Computed values

- A15 Ti3Ir: SevenNet-0 (machine-learned potential) (remark: doubtful: the cell is unstable against strain in DFT) bulk modulus B 175 GPa
- Co2IrNi3Ga2 (P-4m2): DFT (PBEsol) bulk modulus B 220 GPa
- tetragonal LaRhAl4Si2 (P4/mmm): DFT (PBEsol) bulk modulus B 107 GPa
- hexagonal MoPt7 (P-6m2): DFT (PBEsol) bulk modulus B 291 GPa
- SrFeAl2 (P21/m): DFT (PBEsol) bulk modulus B 50 GPa
- rhombohedral Mg5Be2Se3Te4 (R3m): PET-OMat-S+D3(BJ) (machine-learned potential) bulk modulus B 47 GPa
- orthorhombic SrFe2O4 (Imma): SevenNet-l3i5 (machine-learned potential) bulk modulus B 128 GPa
- hexagonal SrPdNi4 (P-6m2): PET-OMat-S (machine-learned potential) bulk modulus B 109 GPa
- orthorhombic Ti5Ir (Cmmm): DFT (PBEsol) bulk modulus B 152 GPa
- trigonal CsKZn2Bi2 (P-3m1): PET-OMat-S (machine-learned potential) bulk modulus B 17 GPa
- hexagonal TiNi7 (P-6m2): DFT (PBEsol) bulk modulus B 221 GPa
- trigonal HfMoCN (P3m1): PET-OMat-S (machine-learned potential) bulk modulus B 270 GPa
- tetragonal Sc5Sb4Se (I4/m): PET-OMat-S (machine-learned potential) bulk modulus B 67 GPa
- CN (Pnnm): DFT (PBEsol) bulk modulus B 356 GPa [measured: bulk modulus = 365 GPa (single crystal, single-crystal XRD on decompression)]
- tetragonal TiPt9Cu2 (I4/mmm), I4/mmm order with 67% unlike pairs: MACE-MPA-0 (machine-learned potential) bulk modulus B 222 GPa
- cubic CuO (Fm-3m): LDA+U bulk modulus B 227 GPa
- CsNa2VSe4 (I-42m): DFT (PBEsol) bulk modulus B 20 GPa
- rhombohedral Al3MoC4 (R-3m): DFT (r2SCAN) bulk modulus B 230 GPa
- orthorhombic In4P2BiSb (Pmm2): DFT (r2SCAN) bulk modulus B 51 GPa
- YLuAu2In4 (Amm2): MACE-MPA-0 (machine-learned potential) bulk modulus B 76 GPa
- tetragonal FePdAl2 (P4/mmm): DFT (r2SCAN) bulk modulus B 185 GPa
- tetragonal Ca2LiGa3Al4 (P-4m2): hybrid DFT (HSE06) bulk modulus B 56 GPa
- orthorhombic HgZn4S3Se2 (Imm2): DFT (PBEsol) bulk modulus B 69 GPa
- Ta5WCo4 (P4/mmm): EAM (force field) bulk modulus B 173 GPa
- hexagonal HfFeAs (P-62m): DFT (r2SCAN) (remark: not the ground state; doubtful) bulk modulus B 167 GPa
- cubic Na3Zn (Fm-3m): DFT (PBEsol) bulk modulus B 13 GPa
- Ba4HgPb2 (R-3m): SevenNet-l3i5 (machine-learned potential) bulk modulus B 22 GPa
- SrCaTeO5 (Cm): DFT (r2SCAN) bulk modulus B 96 GPa
- trigonal AgAl5 (P-3m1): PET-OMat-S (machine-learned potential) bulk modulus B 76 GPa
- monoclinic Zn2Ti2SnO8 (C2/m): DFT (PBEsol) bulk modulus B 141 GPa
- orthorhombic YHfPt6 (Cmmm), Cmmm order: MACE-MPA-0 (machine-learned potential) bulk modulus B 215 GPa
- monoclinic ordered ScTe0.5Se0.5 (Cm): SevenNet-l3i5 (machine-learned potential) bulk modulus B 73 GPa